AlGaO3 (space group Cm, monoclinic) by RPBE -> theoretical energy gap 3.38 eV; vs lab value: AlGaO3 (alloy, R-3c): band gap = 6.45 eV (film, XPS energy-loss onset)